With WC, we obtain for tetragonal Sr$_2$NiTaO$_6$ [#87] a DOS within ~0.4 eV of E$_F$ of 0.176 states/eV per atom, a degree of spin polarisation around E$_F$ of 57.94 % and a maximum spin magnetic moment on a single atom of 0.813 Bohr magnetons. Calculations on a slab cut parallel to the (11-20) plane of BaPdP (about 8 Å thick, orientation given in the ordered crystal's axes, with strontium in place of the outermost barium) with DFT (PBEsol) yield a WF of 3.60 eV. Experiment gives KNbO3 (P4mm) a volume of 12.98 Å³/atom (diffraction). Calculations on tetragonal perovskite potassium metaniobate with WC yield an average volume per atom of 12.8 Å^3/atom. With rMS-RPBEl, we obtain for Mg3Ge2 [P43212] (remark: doubtful: it includes the strain energy of another functional's geometry) a formation energy of -0.14 eV atom⁻¹. Calculations on the (010) surface plane of orthorhombic MgZn$_4$Se$_4$Te [#44] (4.1 Å thick film) with DFT (PBEsol) yield a surface energy σ of 0.34 J m-2. Calculations on Cd3ZnTe2Se2 [C2] with optB88-vdW yield an electron effective mass m* of 0.06 m_0. Calculations on N substituting for Ge in GeSi7 [R-3m] (under +0.8% of biaxial strain in the (0001) plane ({111} on the underlying cubic axes), 1 in 4) with revTPSS (remark: doubtful: it includes the strain energy of another functional's geometry) yield a substitutional energy of 1.68 eV. Calculations on monoclinic Si$_3$C$_2$Ge [#8] with vdW-DF3-opt2 (remark: doubtful: it includes the strain energy of another functional's geometry) yield a formation energy of 0.28 eV atom⁻¹. With vdW-DF2, we obtain for the (001) surface plane of orthorhombic HfCrSi [#62] (11.7 Å thick film) a DOS within ~0.2 eV of E$_F$ of 0.733 states/eV per atom. Calculations on a neutral O vacancy (next to 2 Al and 1 Te) in CoAl2TeO8 [Cmmm] (24-atom cell, from the pure elements) with r2SCAN+rVV10 yield a formation energy E$_f$ of 4.28 eV. Calculations on the neutral Zn self-interstitial in orthorhombic zinc monoxide [#61] (32-atom simulation cell, Zn-rich chemical potentials) with r2SCAN meta-GGA yield a formation energy E$_f$ of 2.98 eV. With DFT (PBEsol), we obtain for Pt incorporated on the Ni sublattice in hexagonal SrNi$_2$Zn$_3$ [#191] (substitution level 1/12) a substitutional energy of -1.05 eV. Calculations on a neutral Te vacancy (site 2 of 8) in Mo2TiWTe8 [#1] (periodic cell with 24 atoms) with HSE06 hybrid DFT yield a DOS within ~0.4 eV of E$_F$ of 0.117 states/eV per atom. Calculations on a neutral P-site vacancy (site 2 of 3) in monoclinic In$_5$AlP$_3$Sb$_3$ [#8] (vs. pure elements, 36 atoms/cell) with HSE06 hybrid DFT (remark: doubtful: it includes the strain energy of another functional's geometry) yield a formation energy E$_f$ of 2.42 eV. Calculations on Ni incorporated on the Au sublattice (next to 7 In and 1 Sb) in trigonal Au$_3$In$_4$Sb$_2$ [#156] (substitution level 1/12) with r2SCAN meta-GGA yield a substitutional energy of 0.09 eV. Calculations on orthorhombic SrIn$_2$Bi [#59] with PET-OMat-S (machine-learned potential) yield an average volume per atom of 33.1 Å^3/atom. With GW (G₀W₀@r2SCAN), we obtain for Zn incorporated on the S sublattice (3-fold site) in monoclinic Sb$_2$AsS$_2$ [#12] (25% Zn-doped) a calculated largest gap near E$_F$ of 0.512 eV and a calculated energy gap between occupied and unoccupied states of 0.512 eV. Calculations on Fe incorporated on the In sublattice (next to 4 Sb) in orthorhombic In$_5$P$_2$AsSb$_2$ [#22] (substitution level 1/15) with MACE-MPA-0 (machine-learned potential) yield a substitutional energy of 1.28 eV. With r2SCAN+D3(BJ), we obtain for an atomically thin sheet of monoclinic ScClI$_2$ [#12] (2L) a calculated VBM–CBM gap of 2.51 eV. With optPBE-vdW, we obtain for tetragonal HfTi$_2$V$_2$N$_5$ [#139] a DOS within ~0.4 eV of E$_F$ of 0.622 states/eV per atom. With DFT-LDA, we obtain for a neutral Br-site vacancy (next to 1 Cd and 2 V) in a sheet of V$_2$CdBr$_6$ (27-atom supercell) (remark: not the ground state) a net spin magnetisation per cell of 17 Bohr magnetons and a maximum spin magnetic moment on a single atom of 2.704 Bohr magnetons. Calculations on orthorhombic RhPt$_2$B [#59] with DFT (PBEsol) (remark: without LO-TO splitting) yield an ω$_{max}$(Γ) of 522 1/cm. Calculations on Ga incorporated on the Cr sublattice in monoclinic Cu$_2$CoCrO$_4$ [#12] (substitution level 1/4) with HSE06 hybrid DFT yield a substitutional energy of 1.22 eV. Calculations on a (11-20) film of RbBS2 (about 8 Å thick, with Cs for the outermost Rb) with DFT (PBEsol) yield an ionization potential of 3.87 eV.